First-principles data

At the r²SCAN level, Mn2 Ta1 Ti1 in Fm-3m, cubic shows a calculated band gap Eg of 0.0 eV.

According to HSE, FeMoO3 in C2/m has a calculated band gap Eg of 1.1 eV.

At the HSE level, Au3 Bi2 Cs3 in Cmcm, orthorhombic shows a calculated band gap Eg of 1.4 eV.

At the r²SCAN level, Na4SrLa3Ta2V6O24 in C2 shows a calculated band gap Eg of 0.0 eV.

As measured, Mg3 N1 Sb1 (Pm-3m) has a smallest direct gap of 1.3 eV (film, 295 K, optical absorption onset). According to r²SCAN, Mg3 N1 Sb1 in P63/mmc, hexagonal has a calculated band gap Eg of 0.2 eV.

According to r²SCAN, Hf1 S5 Sn1 Sr1 in P212121, orthorhombic has a calculated band gap Eg of 1.6 eV.

According to GW (G0W0@HSE06), Rb3 S2 Se1 in Pbam, orthorhombic has a calculated band gap Eg of 3.6 eV.

At the r²SCAN+U+rVV10 level, Co1 O7 Se1 W1 in Cmc21, orthorhombic shows a calculated band gap Eg of 2.5 eV.

According to an optimally tuned hybrid with spin-orbit coupling, Ag1 Ba1 Te3 Y1 in Cmcm, orthorhombic has a calculated band gap Eg of 1.4 eV.

Experiment gives Th3As4 (I-43d) a band gap of 0.43 eV (experimental value quoted from the Gmelin handbook). According to HSE, Th3As4 in I-43d has a calculated band gap Eg of 0.6 eV.

According to r²SCAN, Al15 C12 Fe1 in R3m, rhombohedral has a calculated band gap Eg of 0.8 eV.

According to HSE, Hg1 I2 In2 Te3 in C2, monoclinic has a calculated band gap Eg of 1.9 eV.

According to r²SCAN+rVV10, Hf1 Ni1 S3 in R-3m, rhombohedral has a calculated band gap Eg of 0.0 eV.

According to r²SCAN+rVV10, Mg3 Rh2 Sb4 in P3m1, trigonal has a calculated band gap Eg of 0.0 eV.

According to r²SCAN, Ca2 N4 Ti1 V1 in P21/m, monoclinic has a calculated band gap Eg of 0.0 eV.

According to r²SCAN, As5 Co1 Fe4 Li5 in P4/n, tetragonal has a calculated band gap Eg of 0.1 eV.